Fr2Ga2As2O (C2/m) by BEEF-vdW (remark: without LO-TO splitting) => highest-frequency Γ mode without LO–TO splitting 552 1/cm
Ta2Ge (I4/mmm) by r²SCAN (remark: without LO-TO splitting) => highest-frequency Γ mode without LO–TO splitting 196 1/cm
PbO2 (C2/m), at 6 GPa by GGA-PBEsol (remark: without LO-TO splitting) => highest-frequency Γ mode without LO–TO splitting 634 1/cm [experiment: PbO2 (P42/mnm) at ambient pressure: highest zone-centre phonon = 653 cm⁻¹ (Raman)]
Zn3S2Te (R3m) by r²SCAN (remark: without LO-TO splitting) => highest-frequency Γ mode without LO–TO splitting 331 1/cm
chalcopyrite AgTlSe2, -0.75% (100) biaxial strain by PET-OMAD-S (machine-learned potential) (remark: without LO-TO splitting) => highest-frequency Γ mode without LO–TO splitting 178 1/cm
Ge3HfO8 (P2/m) by PET-OMAD-S (machine-learned potential) (remark: without LO-TO splitting) => highest-frequency Γ mode without LO–TO splitting 810 1/cm
K2HSeI (P2_1/m) by r²SCAN (remark: without LO-TO splitting) => highest-frequency Γ mode without LO–TO splitting 2363 1/cm
TiS2 (Pca2_1) by r²SCAN (remark: without LO-TO splitting) => highest-frequency Γ mode without LO–TO splitting 402 1/cm
Au3Cu5 (Cmmm), -1.2% (001) biaxial strain by GGA-PBEsol (remark: without LO-TO splitting) => highest-frequency Γ mode without LO–TO splitting 220 1/cm
WC-type NbN, uniaxially strained by -1% along [11-20] by AM05 (remark: without LO-TO splitting) => highest-frequency Γ mode without LO–TO splitting 551 1/cm
BiGaO3 (Cm), at 12 GPa by GGA-PBEsol (remark: without LO-TO splitting) => highest-frequency Γ mode without LO–TO splitting 692 1/cm
CdHgZn2S4 (P-42m) by vdW-DF-cx (remark: without LO-TO splitting) => highest-frequency Γ mode without LO–TO splitting 305 1/cm
ScSbSe (P4/nmm), uniaxially strained by +1.5% along [001] by r²SCAN (remark: without LO-TO splitting) => highest-frequency Γ mode without LO–TO splitting 244 1/cm
KAlSe2 (I-42d) by GGA-PBEsol (remark: without LO-TO splitting) => highest-frequency Γ mode without LO–TO splitting 375 1/cm
ordered Zr0.5Ti0.5Te2 (P2/m), +2.4% (100) biaxial strain by r2SCAN+D3(BJ) (remark: without LO-TO splitting) => highest-frequency Γ mode without LO–TO splitting 237 1/cm
MgZn3Sn4As8 (P1) by PET-OMat-S (machine-learned potential) (remark: without LO-TO splitting) => highest-frequency Γ mode without LO–TO splitting 289 1/cm
ZrSn2O6 (P-31m) by r²SCAN (remark: without LO-TO splitting) => highest-frequency Γ mode without LO–TO splitting 715 1/cm
C2HgN2 (I-42d), under 2 GPa by PET-OMAD-S+D3(BJ) (machine-learned potential) (remark: without LO-TO splitting) => highest-frequency Γ mode without LO–TO splitting 2240 1/cm [experiment: C2HgN2 (I-42d) at ambient pressure: highest zone-centre phonon = 2194 cm⁻¹ (infrared spectroscopy)]
wolframite-type MgMoO4, under 6 GPa by r2SCAN+D3(BJ) (remark: without LO-TO splitting) => highest-frequency Γ mode without LO–TO splitting 933 1/cm
Y2ZnIn3 (Cm) by SevenNet-0 (machine-learned potential) (remark: without LO-TO splitting) => highest-frequency Γ mode without LO–TO splitting 161 1/cm
Ba2LiAuO4 (P4/mmm) by CAM-B3LYP (remark: without LO-TO splitting) => highest-frequency Γ mode without LO–TO splitting 608 1/cm
InAl3P3Sb (R3m) by LDA (remark: without LO-TO splitting) => highest-frequency Γ mode without LO–TO splitting 445 1/cm
CdZn6Se7 (R3m) by GGA-PBEsol (remark: without LO-TO splitting) => highest-frequency Γ mode without LO–TO splitting 241 1/cm
Pb2MnTeO6 (Fm-3m) by PET-OMat-S (machine-learned potential) (remark: not the ground state; without LO-TO splitting) => highest-frequency Γ mode without LO–TO splitting 674 1/cm
Ca4AsSbO (I4mm), +0.8% biaxial strain in the (100) plane by r²SCAN (remark: without LO-TO splitting) => highest-frequency Γ mode without LO–TO splitting 384 1/cm
epsilon-TaN (P-62m), +1.6% (0001) biaxial strain, out-of-plane dimension fixed by PET-OMat-S (machine-learned potential) (remark: without LO-TO splitting) => highest-frequency Γ mode without LO–TO splitting 615 1/cm
Cd2In3GaO8 (R-3m) by PET-OMAD-S (machine-learned potential) (remark: without LO-TO splitting) => highest-frequency Γ mode without LO–TO splitting 599 1/cm
Zr2S (P6_3/mmc), uniaxially strained by +1.5% along [0001], zero transverse strain by HSE06 (remark: without LO-TO splitting) => highest-frequency Γ mode without LO–TO splitting 317 1/cm
Li2ZnCl2Br2 (Cmmm) by HSE06 (remark: without LO-TO splitting) => highest-frequency Γ mode without LO–TO splitting 322 1/cm
Sr3CuAg2As3 (R32), at 6 GPa by r²SCAN (remark: without LO-TO splitting) => highest-frequency Γ mode without LO–TO splitting 250 1/cm
MgBe2P2 (P-3m1), at the lattice parameters of MgBe2As2 by GGA-PBEsol (remark: without LO-TO splitting) => highest-frequency Γ mode without LO–TO splitting 477 1/cm
Ca3Bi2 (P-3m1) by r²SCAN (remark: doubtful: it relaxed to a cell whose proportions differ from the given one's by over 8%; without LO-TO splitting) => highest-frequency Γ mode without LO–TO splitting 184 1/cm